According to PBEsol, MnIrAl<sub>2</sub> in P4/mmm has an electronic DOS in a window of about ±0.2 eV centered on the Fermi energy of 0.517 states/eV per atom, an average Fermi velocity of 4.159 10⁵ m/s, a spin polarization ratio near the Fermi energy of -69.30 %, an arithmetic mean of the Voigt and Reuss shear moduli of 111.7 GPa, a VRH-averaged elastic modulus E of 283.4 GPa and a C<sub>11</sub> of 378.0 GPa.
At the PW91 level, Ba<sub>2</sub>RuNbO<sub>6</sub> in P4/mmm shows a net magnetization of 0.1 Bohr magnetons per atom.
At the r²SCAN level, SnSiO<sub>4</sub> in Pc ((001) plane strained biaxially by +2%) shows a ΔE vs. the undeformed cell of 2.004 meV/atom and an average in-plane normal stress (+ tensile, − compressive) of 1.387 GPa.
At the PBE level, Ge<sub>2</sub>STe in Cm (uniaxial strain ε = -2.4% along [100]) shows a b-axis length of 4.045 Å, a lattice parameter c of 6.932 Å, a volumetric mass density of 5.189 g/cm3, a mean nearest-neighbor separation of 2.606 Å, a min. Ge–1NN distance of 2.502 Å and an average transverse strain of 0.392 %.
When SnS2 (P-3m1) is measured, the formation enthalpy is -154 kJ/mol (298 K). At the PBEsol level, SnS2 in Fd-3m shows a formation enthalpy of -0.5 eV per atom.
According to PBEsol, Mg<sub>3</sub>Cd<sub>2</sub>ZnSe<sub>6</sub> in P1 (P1-ordered, unlike-pair fraction 60%) has a hole conductivity effective mass (directional harmonic mean) of 0.384 m_0 and an energy per atom referenced to the Cm-ordered phase with 40% unlike pairs of -3.772 meV/atom.
Experiment gives unstrained La (Fm-3m) a volume of 37.30 Å³/atom (diffraction). At the PBEsol level, hcp lanthanum ((0001) plane strained biaxially by -0.8%) shows a volume per atom of 34 Å^3/atom.
At the EAM (force field) level, CoPt<sub>3</sub>Ni<sub>2</sub> in C2/m ((001) plane strained biaxially by +0.75%) shows a volume per atom of 13 Å^3/atom.